DFT results

La2SnBr2 in P-3m1
functional: rev-vdW-DF2
isotropic shear modulus μ (Hill approximation): 13.45 GPa
Young's modulus E in the Hill approximation: 34.07 GPa
elastic stiffness coefficient c11: 58.43 GPa
elastic stiffness coefficient c12: 23.15 GPa
elastic stiffness coefficient c13: 18.16 GPa

BaCu2Se2 in Pnma, +3% biaxial strain in the (001) plane
functional: evGW@r²SCAN
optical absorption threshold at 10 per micron: 2.329 eV
R(589 nm): 28.32 %
refractive index at 589 nm: 3.234
extinction coefficient at 589 nm: 0.344
refractive index at 193 nm: 2.422
extinction coefficient at 193 nm: 1.738

CoIrSb2O8 in P-1, triclinic, biaxially strained by +1.5% in the (010) plane, cell otherwise fixed
functional: LDA
density of states within about 0.4 eV of the Fermi energy: 0.531 states/eV per atom

vanadium dioxide(R)
functional: PBEsol
volume: 9.7 Å³ per atom
measured: volume = 9.77 Å³/atom (diffraction)

bcc Fe in Im-3m, -2.4% uniaxial strain along [111]
functional: PBEsol
magnetic moment per atom: 2.08 μ_B/atom
measured: unstrained Fe (Im-3m): saturation moment per atom = 2.22 μB (magnetization)

In2Al3As3Sb2 in Imm2, orthorhombic, ε_biax = +0.5% in the (001) plane
functional: HSE06
volume: 27.6 Å³ per atom

CrFe2Ru in I-4m2
functional: BEEF-vdW
remark: doubtful: it includes the strain energy of another functional's geometry
ΔE relative to I4/mmm: 18.48 meV per atom

Co2Sn3Pb in Fmm2, orthorhombic, keeping the Rh2Sn3Pb lattice
functional: r2SCAN
average nearest-neighbour interatomic distance: 2.782 Å
Co-site bond length averaged over the 10 nearest neighbours: 2.828 Å